First-principles data

CrNiF$_{6}$ (space group R-3, No. 148) / SevenNet-0 (machine-learned potential) / atomic volume 13.3 Å3/atom
YPd$_{5}$Se (space group P4/mmm, No. 123), +3% uniaxial strain along [001] / DFT (r2SCAN) / atomic volume 17.5 Å3/atom
Zn$_{2}$Cd$_{2}$S$_{3}$Se (space group Pmm2, No. 25) / TASK / directionally averaged hole effective mass (harmonic mean) 0.434 mₑ
Fe$_{3}$Ni$_{5}$ (space group P4/mmm, No. 123), at 6 GPa / DFT (r2SCAN) / atomic volume 10.7 Å3/atom
HfSnPt$_{2}$S$_{8}$ (space group P2/m, No. 10) / rVV10 (remark: without LO-TO splitting) / highest Γ-point phonon frequency 325 cm^-1
Mg$_{3}$ZnPb$_{2}$S$_{4}$Se$_{2}$ (space group P1, No. 1), on the lattice of Mg3ZnCd2S4Se2 / PBEsol+U / electron effective mass m* 0.79 mₑ
TiS$_{3}$ (space group P2$_{1}$/m, No. 11), +1.8% shear strain between [100] and [010] / LC-ωPBE / computed minimum direct band gap 5.832 eV [experiment: unstrained TiS3 (P21/m): band gap = 0.9 eV (77 K, photocurrent spectroscopy)]
NaYSn$_{2}$O$_{6}$ (space group P4/mmm, No. 123), on the lattice of NaLaSn2O6 / r2SCAN+rVV10 / electron effective mass m* 0.25 mₑ